{"formula": "Bi2S3Sb2Te3", "sg": "Cm, No. 8", "case": "under biaxial strain of +2% in the (010) plane", "xc": "PBE+D3(BJ)", "unit-cell parameter a [Å]": 19.88, "b lattice parameter [Å]": 4.091, "unit-cell edge length c [Å]": 7.285, "crystallographic density D_x [g/cm^3]": 6.445, "⟨d_NN⟩ [Å]": 2.821, "minimum distance from Sb to its nearest neighbors [Å]": 2.685}
{"formula": "CaMg2Sb2", "sg": "P-3m1", "case": "+1.5% biaxial strain in the (0001) plane", "experiment": "unstrained CaMg2Sb2 (Al2CaSi2 type, P-3m1): a = 4.66, c = 7.58 Å (X-ray diffraction), density 3.95 g/cm³ (direct density measurement)", "xc": "DFT (PBEsol)", "unit-cell parameter a [Å]": 4.712, "unit-cell edge length c [Å]": 7.388, "crystallographic density D_x [g/cm^3]": 3.883, "⟨d_NN⟩ [Å]": 2.948, "minimum distance from Mg to its nearest neighbors [Å]": 2.872, "longest Mg–neighbour distance in the first coordination sphere [Å]": 2.906}
{"formula": "AlLaO6SnTi", "sg": "F-43m, No. 216", "xc": "DFT (PBE)", "unit-cell parameter a [Å]": 7.753, "crystallographic density D_x [g/cm^3]": 6.107, "⟨d_NN⟩ [Å]": 2.084}
{"formula": "In2SSe", "sg": "Pm, No. 6", "case": "under biaxial strain of -1.2% in the (001) plane", "xc": "PBE+D3(BJ)", "unit-cell parameter a [Å]": 6.769, "b lattice parameter [Å]": 3.912, "unit-cell edge length c [Å]": 16.68, "crystallographic density D_x [g/cm^3]": 5.166, "⟨d_NN⟩ [Å]": 2.573, "minimum distance from S to its nearest neighbors [Å]": 2.530}
{"formula": "As2FeO7Rb2", "sg": "Cc, No. 9", "xc": "PBE+U", "unit-cell parameter a [Å]": 7.424, "b lattice parameter [Å]": 13.85, "unit-cell edge length c [Å]": 10.29, "cell angle beta (conventional cell) [°]": 110.0}
{"formula": "InP", "experiment": "a = 5.86 Å (single crystal, 300 K), density 4.791 g/cm³ (300 K)", "xc": "DFT (r2SCAN)", "unit-cell parameter a [Å]": 5.905, "crystallographic density D_x [g/cm^3]": 4.703, "⟨d_NN⟩ [Å]": 2.557, "minimum distance from P to its nearest neighbors [Å]": 2.557, "longest P–neighbour distance in the first coordination sphere [Å]": 2.557}
{"formula": "InS", "sg": "I4/mcm, No. 140", "case": "+0.75% [001] uniaxial strain", "experiment": "unstrained InS (orthorhombic, Pnnm): density 5.2 g/cm³ (298 K)", "xc": "DFT (PBE)", "unit-cell parameter a [Å]": 7.927, "unit-cell edge length c [Å]": 6.722, "crystallographic density D_x [g/cm^3]": 4.619, "⟨d_NN⟩ [Å]": 2.727, "minimum distance from S to its nearest neighbors [Å]": 2.516, "longest S–neighbour distance in the first coordination sphere [Å]": 2.516}
{"formula": "La2NiS4", "sg": "I4/mmm", "case": "-1% uniaxial strain along [001]", "xc": "DFT (PBE)", "unit-cell parameter a [Å]": 4.708, "unit-cell edge length c [Å]": 14.58, "crystallographic density D_x [g/cm^3]": 4.776, "⟨d_NN⟩ [Å]": 2.624, "minimum distance from Ni to its nearest neighbors [Å]": 2.354, "longest Ni–neighbour distance in the first coordination sphere [Å]": 2.354}
{"formula": "MnZnOTe", "sg": "P3m1", "xc": "DFT (PBE)", "unit-cell parameter a [Å]": 3.911, "unit-cell edge length c [Å]": 6.244, "crystallographic density D_x [g/cm^3]": 5.298, "⟨d_NN⟩ [Å]": 2.193, "minimum distance from Te to its nearest neighbors [Å]": 2.569, "longest Te–neighbour distance in the first coordination sphere [Å]": 2.803}
{"formula": "Al2O3", "sg": "R3m", "case": "-0.75% biaxial strain in the (0001) plane", "experiment": "unstrained Al2O3 (α (corundum), R-3c): density 3.97 g/cm³ (298 K)", "xc": "DFT (r2SCAN)", "unit-cell parameter a [Å]": 2.980, "unit-cell edge length c [Å]": 17.40, "crystallographic density D_x [g/cm^3]": 3.795, "⟨d_NN⟩ [Å]": 1.857, "minimum distance from Al to its nearest neighbors [Å]": 1.721, "longest Al–neighbour distance in the first coordination sphere [Å]": 1.976}
{"formula": "NbPtS4", "sg": "P2/m, No. 10", "xc": "PBE+D3(BJ)", "unit-cell parameter a [Å]": 5.426, "b lattice parameter [Å]": 3.498, "unit-cell edge length c [Å]": 5.963, "crystallographic density D_x [g/cm^3]": 6.107, "⟨d_NN⟩ [Å]": 2.425, "cell angle beta (conventional cell) [°]": 90.84}
{"formula": "double perovskite CoIrLa2O6", "experiment": "a = 5.578, b = 5.678 Å (295 K, powder X-ray Rietveld refinement in P21/n, on the paper's own axes)", "xc": "PBE+U", "unit-cell parameter a [Å]": 5.519, "b lattice parameter [Å]": 5.871, "unit-cell edge length c [Å]": 9.619, "cell angle beta (conventional cell) [°]": 124.7}
{"formula": "AgCu2Ti", "sg": "F-43m", "xc": "DFT (PBE)", "unit-cell parameter a [Å]": 6.163, "crystallographic density D_x [g/cm^3]": 8.023, "⟨d_NN⟩ [Å]": 2.669}
{"formula": "Ca5Fe4Sm2Sn13", "sg": "P4/m, No. 83", "xc": "DFT (PBE)", "unit-cell parameter a [Å]": 11.32, "unit-cell edge length c [Å]": 4.623}
{"formula": "AlSb", "experiment": "a = 6.136 Å (sphalerite, 298 K), density 4.26 g/cm³ (300 K)", "xc": "DFT (PBEsol)", "unit-cell parameter a [Å]": 6.168, "crystallographic density D_x [g/cm^3]": 4.210, "⟨d_NN⟩ [Å]": 2.671, "minimum distance from Sb to its nearest neighbors [Å]": 2.671, "longest Sb–neighbour distance in the first coordination sphere [Å]": 2.671}
{"formula": "GaGe2SbTe5", "sg": "P3m1, No. 156", "case": "under biaxial strain of -4.5% in the (0001) plane", "xc": "rev-vdW-DF2", "unit-cell parameter a [Å]": 4.006, "unit-cell edge length c [Å]": 17.55, "crystallographic density D_x [g/cm^3]": 6.639, "⟨d_NN⟩ [Å]": 2.878, "minimum distance from Te to its nearest neighbors [Å]": 2.723, "longest Te–neighbour distance in the first coordination sphere [Å]": 3.148}